Computed values

Formula & Symmetry & Case & Theory & Remark & Result & experimental value \\
\hline
tetragonal SnSiO$_{4}$ & P$\bar{4}$2$_{1}$m & fixed SnGeO$_{4}$ cell & PET-MAD-S 1.6+D3(BJ) (machine-learned potential) & - & bulk elastic modulus 151 GPa & - \\
monoclinic Li$_{5}$Fe$_{7}$O$_{12}$ & C2 & - & r2SCAN meta-GGA & - & calculated E$_{CBM}$ − E$_{VBM}$ over the mesh k-points only (may exceed the true E$_{g}$, taken as 0 if below 0.1 eV) 0.00 eV & - \\
cubic YPt$_{3}$B & Pm$\bar{3}$m & - & r2SCAN meta-GGA & - & density 14.16 g/cm³; average nearest-neighbour interatomic distance 2.336 Å; lattice parameter a 4.314 Å; ⟨d$_{NN}$⟩ (Pt site, 2-fold coordination) 2.157 Å & - \\
ZrTaNbN3 & C2 & - & DFT-LDA & - & density of states N(E) averaged over approximately E$_{F}$ ± 0.4 eV 0.386 states/eV per atom & - \\
hexagonal Mn$_{2}$SeTe & P$\bar{6}$m2 & - & LAK & - & magnetization M 0.00 μ_B/atom & - \\
cubic calcium titanium oxide & Pm$\bar{3}$m & - & DFT (PBE) & - & volume per atom 11.7 Å^3/atom & CaTiO3 (Pnma): volume = 11.17 Å³/atom (diffraction) \\
monoclinic Pd$_{3}$Ni$_{5}$Si$_{8}$ & Pm & biaxial ε$_{∥}$ = +1.5%, (010) plane & DFT (PBE) & - & density of states N(E) averaged over approximately E$_{F}$ ± 0.4 eV 0.313 states/eV per atom; strain energy 1.788 meV/atom; half-trace of the in-plane stress tensor (compression negative) 1.004 GPa & - \\
WOSe & P-6m2 & -4.5% uniaxial strain along [0001] & rev-vdW-DF2 & without LO-TO splitting & highest optical phonon frequency at Γ 674 1/cm & - \\
rhombohedral IrV$_{3}$O$_{6}$ & R3m & biaxially strained by +3% in the (0001) plane, cell otherwise fixed & DFT (PBE) & - & density of states N(E) averaged over approximately E$_{F}$ ± 0.2 eV 0.597 states/eV per atom; strain energy 29.98 meV/atom; half-trace of the in-plane stress tensor (compression negative) 7.323 GPa & - \\
monoclinic SnGeTe$_{2}$ & Cm & +2.4% [001]/[010] shear strain & DFT (PBEsol) & - & strain energy 1.920 meV/atom; shear stress τ 0.893 GPa & - \\
tetragonal zircon bismuth orthovanadate & - & uniaxial strain ε = -2.4% along [110] & DFT (PBE) & without LO-TO splitting & highest optical phonon frequency at Γ 842 1/cm & unstrained BiVO4 (I41/amd): highest zone-centre phonon = 858 cm⁻¹ (Raman) \\
cubic carbon & Fd$\bar{3}$m & biaxial ε$_{∥}$ = +0.5%, (001) plane & GW (G0W0@PBE) & - & calculated minimum direct band gap 7.245 eV & unstrained C (diamond, Fd-3m): smallest direct gap = 7.0 eV (approximate, optical spectrum threshold) \\
InGa3Se4 & Cm & +2.25% uniaxial strain along [100] & PBE+D3(BJ) & - & electron effective mass 0.11 m_e & - \\
tetragonal CdHgS$_{2}$ & P$\bar{4}$m2 & biaxial ε$_{∥}$ = -2.25%, (001) plane & GW (G0W0@PBE) & - & calculated VBM–CBM gap 0.69 eV & - \\
tetragonal BST 50/50 & P4/mmm & biaxial ε$_{∥}$ = +3%, (001) plane & DFT (PBE) & - & strain energy 20.58 meV/atom; half-trace of the in-plane stress tensor (compression negative) 8.407 GPa & - \\
monoclinic NaAgLi$_{2}$H$_{8}$N$_{4}$ & C2 & - & PBE+D3(BJ) & doubtful & hole effective mass m$_{h}$* harmonically averaged over directions 1.810 m_e & - \\
cubic CrIr$_{3}$ & Pm$\bar{3}$m & - & DFT (PBEsol) & - & magnetization M 0.27 μ_B/atom & - \\
trigonal TiTaNbN$_{3}$ & P3m1 & - & r2SCAN meta-GGA & - & density of states N(E) averaged over approximately E$_{F}$ ± 0.2 eV 0.401 states/eV per atom & - \\
Mg2Pt & P6222 & - & DFT (PBE) & doubtful: it includes the strain energy of another functional's geometry & enthalpy of formation -0.66 eV/atom & Mg2Pt (I4/mcm): formation enthalpy = -0.676 eV per atom (at 298 K, by solution calorimetry) \\
cubic barium titanium oxide & - & - & PET-OMAD-S+D3(BJ) (machine-learned potential) & - & lowest zone-centre optic mode frequency (negative when imaginary) -141.5 1/cm & - \\
orthorhombic Fe$_{2}$Co$_{3}$Pt & Cmmm & biaxially strained by -3% in the (001) plane, cell otherwise fixed & DFT (PBE) & doubtful & strain energy 31.34 meV/atom & - \\
SiSe2 & Ibam & - & PBE+D3(BJ) & - & volume per atom 27.0 Å^3/atom & volume = 28.28 Å³/atom (diffraction) \\
rhombohedral Hf$_{2}$Ta$_{3}$V$_{2}$C$_{7}$ & R3m & - & DFT (PBEsol) & - & lattice parameter a 3.129 Å; length of lattice vector c 52.87 Å; density 12.07 g/cm³; average nearest-neighbour interatomic distance 2.182 Å; shortest Hf nearest-neighbour distance 2.238 Å; maximum distance from Hf to its first-shell neighbors 2.287 Å & - \\
HfW2ZrSi4 & Pm & - & PET-OMat-S (machine-learned potential) & - & arithmetic mean of the Voigt and Reuss shear moduli 89.50 GPa; VRH Young's modulus 229.8 GPa; Poisson's ratio (Hill) 0.284; longitudinal wave velocity of the polycrystalline aggregate 5.483 km s⁻¹; isotropic aggregate V$_{S}$ 3.012 km s⁻¹; Debye characteristic temperature from elastic data 398.6 K & - \\
cubic Mn$_{6}$FePd & Pm$\bar{3}$ & - & DFT (PBE) & not the ground state & calculated VBM–CBM gap 0.00 eV & - \\
trigonal YAl$_{5}$N$_{6}$ & P$\bar{3}$m1 & under an applied pressure of 12 GPa & PBE0@PBE & - & calculated VBM–CBM gap 1.95 eV & - \\
rhombohedral Li$_{2}$TaNbS$_{6}$ & R$\bar{3}$ & uniaxial strain ε = -1.5% along [0001] & DFT (PBEsol) & - & volume per atom 18.4 Å^3/atom & - \\
Ag6AlPb & Pmm2 & - & DFT-LDA & - & volume per atom 17.2 Å^3/atom & - \\
Ba3SrSn4O12 & Pmm2 & -2.4% uniaxial strain along [100] & rigid-ion Morse (force field) & doubtful & strain energy 6.106 meV/atom; uniaxial stress (tension positive) -5.926 GPa & - \\
monoclinic iron(II) chloride & C2/m & under uniaxial strain of +1.5% in the [010] direction, other dimensions fixed & rev-vdW-DF2 & not the ground state; doubtful & density of states N(E) averaged over approximately E$_{F}$ ± 0.4 eV 0.947 states/eV per atom & - \\
rhombohedral GeSi$_{7}$C$_{8}$ & R3m & - & DFT (PBE) & - & calculated minimum direct band gap 2.786 eV & - \\
rhombohedral BiSbTe$_{3}$ & R3m & - & DFT (PBEsol) & doubtful & density of states N(E) averaged over approximately E$_{F}$ ± 0.2 eV 0.307 states/eV per atom & - \\